In the lab, unstrained AgAlSe2 (I-42d) shows a volume of 23.83 Å³/atom (diffraction). At the r2SCAN level, chalcopyrite silver aluminum selenide (uniaxially strained by -0.8% along [110]) shows a volume of 24.5 Å³ per atom.